crystal; symmetry; system; functional; result; experiment
Sr₂RhO₄; I4/mmm; -; PBEsol; mean atomic volume 13.4 Å³/atom; -
CrMoO₆; P42₁2; -; PBEsol; mean atomic volume 13.5 Å³/atom; -
VW₂N₃; R32; R32 atomic arrangement with 42% mixed pairs; LDA; "electronic DOS in a window of about ±0.4 eV centered on the Fermi energy 0.478 states/eV per atom; energy relative to the R32 ordering with 67% unlike pairs 18.00 meV atom⁻¹"; -
PbFCl; P6₃/mmc; under uniaxial strain of +1% in the [0001] direction; SCAN; "mh* (harmonic average over directions) 0.890 m_0; strain energy per atom 0.044 meV atom⁻¹; uniaxial stress (tension positive) 0.355 GPa"; -
delta′-Ti₂N; -; -; LDA; mean atomic volume 12.1 Å³/atom; volume = 12.58 Å³/atom (diffraction)
Ag₂Ga₂SeTe₃; Fmm2; in the In₂Ga₂SeTe₃ lattice; PBEsol; "avg. NN distance rNN 2.616 Å; average Ag-site bond length (10 nearest neighbors) 3.367 Å"; -
InB₃N₃P; Pmm2; -; LDA; formation energy from the elements -0.23 eV per atom; -
hcp La; -; +3% (0001) biaxial strain, out-of-plane dimension fixed; PBE; "electronic DOS in a window of about ±0.2 eV centered on the Fermi energy 2.165 states/eV per atom; strain energy per atom 12.47 meV atom⁻¹; mean in-plane stress σ∥ (positive = tensile) 1.617 GPa"; -